Calculated properties

r2SCAN+D3(BJ) gives CsPbIBr₂ in No. 123 an average electron effective mass of 0.18 m_e.
PBE predicts that CdMnSeTe in No. 156 has a volume per atom of 30.7 Å³ per atom.
LDA predicts that ScBiAl₂O₆ in No. 146 (+1.6% axial strain in the [0001] direction) has an average electron effective mass of 0.67 m_e.
Experimentally, unstrained Ba2ZnBi2 (Ibam) has a volume of 36.96 Å³/atom (200 K, diffraction). MACE-MPA-0 (machine-learned potential) predicts that Ba₂ZnBi₂ in No. 72 (-1.5% (010) biaxial strain) has a volume per atom of 37.7 Å³ per atom.
LDA predicts that Nb₅Se₄ in No. 87 has a N(E) within ~0.2 eV of EF of 0.574 states/eV per atom.
PBE predicts that RuNiPd in Fmm2 has a formation energy from the elements of 0.30 eV/atom.
LDA gives Mg7PbSe6Te2 in Amm2 a volume per atom of 28.8 Å³ per atom.
PBEsol gives ordered PtGe₀.₅Si₀.₅ in No. 26 (uniaxial ε_[100] = +1.6%, ε⊥ = 0) a mean nearest-neighbor separation of 2.443 Å, a d_min(Pt–first shell) of 2.402 Å and a longest Pt bond length in the first coordination shell of 2.962 Å.
r2SCAN gives SbBN₂ in No. 160 a density of 6.261 g/cc, a mean nearest-neighbor separation of 1.729 Å, a lattice parameter a of 2.890 Å, a unit-cell parameter c of 17.66 Å and a ⟨dNN⟩ (Sb site, 4-fold coordination) of 2.253 Å.
PBE predicts that ordered Si₀.₅Ge₀.₅ in No. 25 has a hole effective mass (harmonic mean over directions) of 0.135 m_e.
Experimentally, unstrained SiSe2 (bulk chain structure of edge-sharing tetrahedra, Ibam) has a highest zone-centre phonon of 515 cm⁻¹ (Raman). PBE gives SiSe₂ in No. 122 (constrained to the SiS₂ lattice) (remark: without LO-TO splitting) a highest optical phonon frequency at Γ of 459 1/cm.
vdW-DF-cx gives TaVWN3 in Amm2 a N(E) within ~0.2 eV of EF of 0.411 states/eV per atom.